First-principles data

Formula & Symmetry & System & Theory & Remark & Result & measured \\
\hline
rutile HfO$_2$ & No. 136 & (001) surface, 9.6 Å film & HSE06@PBE & - & computed band gap 5.52 eV & bulk HfO2 (phase not stated): band gap = 5.8 eV (approximate) \\
CsAuTe2Se & C2/c & (010) surface, 13.2 Å film & hybrid DFT (HSE06) & - & computed band gap 1.55 eV & - \\
Cu4ICl3 & P-43m & - & GFN1-xTB (tight binding) & - & isotropic aggregate V$_P$ 4.146 km s⁻¹; aggregate shear-wave velocity V$_S$ 1.787 km s⁻¹; θ$_D$ from the mean sound velocity 211.7 K & - \\
GaCd$_2$CuS$_4$ & No. 8 & substitutional zinc impurity at the gallium site, 1 in 4 & r2SCAN+rVV10 & - & computed electronic gap between occupied and empty levels 0.000 eV & - \\
Sb2Te5 & C2/m & sheet, 2 layers & MS-PBEl & - & ionisation energy 4.95 eV & - \\
Ni$_3$Co$_2$As$_2$ & - & thin film exposing the (010) face, about 11 Å thick (on the ordered crystal's own axes) & DFT (PBEsol) & - & E$_{vac}$ − E$_F$ 4.41 eV & - \\
K$_2$RbFrBrCl$_3$ & No. 6 & - & DFT (r2SCAN) & - & average distance from Cl to its 6 nearest neighbors 3.322 Å; average distance from Br to its 6 nearest neighbors 3.393 Å & - \\
Hf3Ir2CuAl3 & P-62m & (10-10) surface, 6.2 Å film & hybrid DFT (HSE06) & - & computed band gap 0.00 eV & - \\
Au$_4$Y$_2$Mg$_3$ & No. 164 & (11$\bar{2}$0) surface, 9.5 Å film & r2SCAN+SOC & doubtful & average DOS within approximately ±0.2 eV of the Fermi level 0.550 states/eV per atom & - \\
Cs3RbBr4 & I4/mmm & Na substituting for Rb, 1 in 5 & PBE0 & - & computed width of the largest electronic gap close to E$_F$ 6.000 eV; computed electronic gap between occupied and empty levels 6.000 eV & - \\
VLuO$_4$ & No. 15 & substitutional gold impurity at the vanadium site, 1 in 4 & PBE0 & - & computed width of the largest electronic gap close to E$_F$ 3.364 eV; computed electronic gap between occupied and empty levels 3.364 eV & undoped VLuO4 (I41/amd): band gap = 3.76 eV (optical absorption) \\
As4 Cd8 Cs4 K3 Rb1 Sb4 & P1 & - & hybrid DFT (HSE06) & - & computed band gap 0.58 eV & - \\
Au$_3$Ni & No. 123 & neutral gold vacancy (13-fold site), 32-atom cell & DFT (r2SCAN) & - & avg. 1NN radial relaxation around the defect (+ outward, − inward) -0.060 Å; max. displacement of host atoms 0.105 Å & - \\
Cd2SnO4 & Pbam & Ru substituting for Cd, 1 in 8 & hybrid DFT (HSE06) & doubtful & total spin magnetic moment of the cell 0.111 μB; largest atomic spin magnetic moment 0.083 μB & - \\
Sn$_2$IrRhCa & No. 129 & (100) surface, 8.8 Å film & DFT (LDA) & - & average DOS within approximately ±0.2 eV of the Fermi level 0.523 states/eV per atom & - \\
Ti2CAs & P63/mmc & - & PET-MAD-S 1.6 (machine-learned potential) & - & elastic stiffness coefficient c$_{44}$ 164.4 GPa; ν (Hill average) 0.185 & - \\